Calculated properties

At the PBEsol level, CdZnSnO4 (Pmma) (remark: doubtful) shows a ⟨ε∞⟩ of 5.518 and an orientationally averaged refractive index in the long-wavelength limit of 2.349.
At the LDA level, anti-CdCl2-type Cs₂O (-1.5% biaxial strain in the (0001) plane) shows a ⟨ε∞⟩ of 4.830, an orientationally averaged refractive index in the long-wavelength limit of 2.198 and a lowest zone-centre optic mode frequency (negative when imaginary) of 54.81 cm^-1.
According to PBEsol, orthorhombic PbGa₂Se₂Te₂ (Cccm) (remark: doubtful) has a ⟨ε∞⟩ of 12.79 and an orientationally averaged refractive index in the long-wavelength limit of 3.577.
At the AK13 level, rhombohedral Mg₃Al₂Se₆ (R3) shows a ⟨ε∞⟩ of 4.016, an orientationally averaged refractive index in the long-wavelength limit of 2.004 and an extraordinary minus ordinary refractive index of 0.002.
According to AK13, trigonal InYAl₂N₄ (P3m1) (+1.5% biaxial strain in the (0001) plane) has a ⟨ε∞⟩ of 5.279 and an orientationally averaged refractive index in the long-wavelength limit of 2.298.
According to PBEsol, cubic Cs₃SO₄F (P4̄3m) has a ⟨ε∞⟩ of 2.471, an orientationally averaged refractive index in the long-wavelength limit of 1.572 and an extraordinary minus ordinary refractive index of 0.000.
At the PBEsol level, orthorhombic Cs₂Ca₂H₂Cl₃F (Cmcm) shows a ⟨ε∞⟩ of 2.974 and an orientationally averaged refractive index in the long-wavelength limit of 1.725.
At the PBEsol level, LiRhS2 (R-3m) (remark: doubtful) shows a ⟨ε∞⟩ of 13.24 and an orientationally averaged refractive index in the long-wavelength limit of 3.639.
According to PBEsol, cubic TlHgF₃ (Pm3̄m) has a ⟨ε∞⟩ of 3.804, an E_onset (α = 10 μm⁻¹) of 3.508 eV, a reflectivity R(λ = 589 nm) of 12.85 %, a RI at 589 nm of 2.117, an Im(ñ) at 589 nm of 0.000 and a RI at 193 nm of 2.005.
According to LDA, monoclinic GeSiO₃ (P2/c) has a ⟨ε∞⟩ of 3.466 and an orientationally averaged refractive index in the long-wavelength limit of 1.862.
Experiment gives BaB2O4 (R3c) a refractive index of 1.66 (β, single crystal) and a size of the birefringence of 0.11 (β, single crystal, approximate). According to r²SCAN+D3(BJ), β-BBO (BaB₂O₄) has a ⟨ε∞⟩ of 2.691, an orientationally averaged refractive index in the long-wavelength limit of 1.640 and an extraordinary minus ordinary refractive index of -0.117.
At the PBEsol level, monoclinic Ag₂BiSbO₄ (C2) (on the lattice of K2BiSbO4) (remark: doubtful) shows a ⟨ε∞⟩ of 5.830 and an orientationally averaged refractive index in the long-wavelength limit of 2.414.
According to PBEsol, tetragonal InGa₂Al₂P₅ (I4̄m2) (remark: doubtful) has a ⟨ε∞⟩ of 9.821 and an orientationally averaged refractive index in the long-wavelength limit of 3.134.
At the PBEsol level, monoclinic YAgTe₂ (C2/m) (remark: doubtful) shows a ⟨ε∞⟩ of 11.93 and an orientationally averaged refractive index in the long-wavelength limit of 3.454.
At the PBEsol level, tetragonal AgAl₂AsSe₂ (I4̄m2) (remark: doubtful) shows a ⟨ε∞⟩ of 8.248 and an orientationally averaged refractive index in the long-wavelength limit of 2.872.
At the PBEsol level, triclinic Mg₁₀N₄SeS₃ (P1) (remark: doubtful) shows a ⟨ε∞⟩ of 5.913 and an orientationally averaged refractive index in the long-wavelength limit of 2.432.
At the AK13 level, cubic NaLi₃Nb₄O₁₂ (Im3̄m) shows a ⟨ε∞⟩ of 5.414, an orientationally averaged refractive index in the long-wavelength limit of 2.327 and an extraordinary minus ordinary refractive index of 0.000.
At the PBEsol level, monoclinic AuAs₃O₆ (P2/m) (remark: doubtful) shows a ⟨ε∞⟩ of 7.124 and an orientationally averaged refractive index in the long-wavelength limit of 2.669.
At the N12 level, cubic BeTiIrAl (F4̄3m) (remark: doubtful) shows a ⟨ε∞⟩ of 24.11 and an orientationally averaged refractive index in the long-wavelength limit of 4.911.
At the AK13 level, K2NaNF6 (Fm-3m) shows a ⟨ε∞⟩ of 2.360, an orientationally averaged refractive index in the long-wavelength limit of 1.536 and an extraordinary minus ordinary refractive index of 0.000.
At the PBEsol level, MgCd3Zn2Te6 (P3m1) (remark: doubtful) shows a ⟨ε∞⟩ of 8.253 and an orientationally averaged refractive index in the long-wavelength limit of 2.873.
At the PBEsol level, orthorhombic Cs₂AuAs (Cmcm) (remark: doubtful) shows a ⟨ε∞⟩ of 7.571 and an orientationally averaged refractive index in the long-wavelength limit of 2.752.
According to PBEsol, trigonal MgHgZnS₃ (P3m1) (remark: doubtful) has a ⟨ε∞⟩ of 6.681 and an orientationally averaged refractive index in the long-wavelength limit of 2.585.
Experimentally, LiBr (Fm-3m) has an electronic permittivity of 3.19 (square of refractive index, labelled sodium D line). Experimentally, LiBr (rocksalt, Fm-3m) has a refractive index of 1.78 (single crystal). At the LDA level, LiBr (Pm-3m) shows a ⟨ε∞⟩ of 3.855, an orientationally averaged refractive index in the long-wavelength limit of 1.964 and an extraordinary minus ordinary refractive index of 0.000.
At the EV93 level, Y2O2Te (I4/mmm) (+2% biaxial strain in the (110) plane, other dimensions held) shows a ⟨ε∞⟩ of 6.926 and an orientationally averaged refractive index in the long-wavelength limit of 2.632.
According to PBEsol, AuScSe2 (P3m1) (remark: doubtful) has a ⟨ε∞⟩ of 15.02 and an orientationally averaged refractive index in the long-wavelength limit of 3.876.
At the AK13 level, tetragonal Ba₄Sb₂S (I4/mmm) shows a ⟨ε∞⟩ of 6.992 and an orientationally averaged refractive index in the long-wavelength limit of 2.644.
Measurements on unstrained Si3N4 (P63/m) find an electronic permittivity of 4. Measurements on unstrained Si3N4 (β, P63/m) find a refractive index of 2.02 (single crystal, at 589 nm, in the basal plane, immersion). At the PBEsol+D3(BJ) level, β-Si₃N₄ (-2.4% uniaxial strain along [0001]) shows a ⟨ε∞⟩ of 4.296, an orientationally averaged refractive index in the long-wavelength limit of 2.073 and an extraordinary minus ordinary refractive index of 0.000.
At the PBEsol level, tetragonal CsMg₂Cd₂As₃ (P4mm) (remark: doubtful) shows a ⟨ε∞⟩ of 10.10 and an orientationally averaged refractive index in the long-wavelength limit of 3.179.
According to PBEsol, rhombohedral MgCdSeTe (R3m) (remark: doubtful) has a ⟨ε∞⟩ of 6.685 and an orientationally averaged refractive index in the long-wavelength limit of 2.586.
Experiment gives HfTiO4 (orthorhombic, Pbcn) a refractive index of 2.08 (film, at 550 nm, as deposited, XPS Hf:Ti 0.48:0.52). According to PBEsol, tetragonal HfTiO₄ (P4̄2₁m) (+1.6% biaxial strain in the (001) plane) has a ⟨ε∞⟩ of 6.089, an orientationally averaged refractive index in the long-wavelength limit of 2.468 and an extraordinary minus ordinary refractive index of 0.163.
According to PBEsol, tetragonal AuAlGeSe₄ (I4̄) (remark: doubtful) has a ⟨ε∞⟩ of 11.05 and an orientationally averaged refractive index in the long-wavelength limit of 3.325.